DFT results

Crystal; Symmetry; Case; Theory; Atomic volume [Å³ per atom]; observed
BaPd2P4; I4/mmm; -; HSE; 19.8; -
Y₄Sn₂N; I4/mmm; -; PET-OMAD-S (machine-learned potential); 24.3; -
Ag₄Pt₂GaGe; P6̄m2; -; SevenNet-l3i5 (machine-learned potential); 18.0; -
ZrSi₂CGe₂; Imm2; (100) in-plane biaxial strain of -3%; r²SCAN; 18.3; -
V₄AuAlC₂; P6̄m2; -; PET-OMat-S (machine-learned potential); 12.3; -
KLiBe₂Sb₂; P3̄m1; -; PET-OMAD-S+D3(BJ) (machine-learned potential); 20.0; -
BeHgZnTe₃; Imm2; -; PET-OMAD-S (machine-learned potential); 27.9; -
BaCaW2O8; I-4; -; DFT-LDA; 14.0; -
AgHg₂GaS₄; I4̄2m; -; r²SCAN+SOC; 23.6; -
Cu₂GaBTe₄; I4̄; -; r²SCAN; 24.4; -
MgCdZn2S4; I-42m; +0.75% uniaxial strain along [110]; rMS-RPBEl; 22.4; -
CdZn₃SeTe₃; Pmm2; -; GGA-PBEsol; 27.9; -
LaTiPd₂Zn; I4̄m2; -; r²SCAN+rVV10; 19.5; -
Cs₂AgScCl₆; Fm3̄m; -; GGA-PBEsol; 27.5; -
NiAs-type ScTe; -; -; HISS; 25.4; -
Ag₂TiS₃; Cc; -; r²SCAN; 22.7; -
YLa; P6̄m2; -; GGA-PBEsol; 32.9; -
Ge₇C; Pmm2; -; GFN1-xTB (tight binding); 21.1; -
zinc-blende GaBi; -; -; HSE; 32.1; -
α-SnS; Pnma; -; optB88-vdW; 25.1; volume 24.31 Å³/atom (diffraction)
MgYZn₄; P6/mmm; -; HSE; 18.8; -
MgCdSSe; P3m1; -; DFT-LDA; 24.5; -
rock-salt PbSe; Fm3̄m; -; PET-OMAD-S (machine-learned potential); 28.4; volume 28.71 Å³/atom (diffraction)
InGa₂Al₂P₅; Imm2; -; GGA-PBEsol; 21.2; -